GGA-PBEsol run on AlB2-type niobium diboride, +1% uniaxial strain along [0001], other dimensions held finished: lowest optical phonon frequency at Γ (imaginary shown as negative) = 426.2 1/cm, phonon-limited basal-plane resistivity at room temperature = 9.021 micro-ohm cm, phonon-limited electrical resistivity ρ_c at room temperature = 9.129 micro-ohm cm, electron-phonon coupling constant λ = 0.709, electron mean free path at room temperature = 7.140 nm [measured: unstrained NbB2 (AlB2 type, P6/mmm): resistivity 32 μΩ cm (298 K); unstrained NbB2 (P6/mmm): resistivity 12 μΩ cm (293 K), electron–phonon coupling constant 0.36 (polycrystal, by McMillan's formula, McMillan formula from calorimetric Tc and Debye temperature)]
GGA-PBEsol run on WC-type niobium mononitride, -1% biaxial strain in the (11-20) plane finished: lowest optical phonon frequency at Γ (imaginary shown as negative) = 536.1 1/cm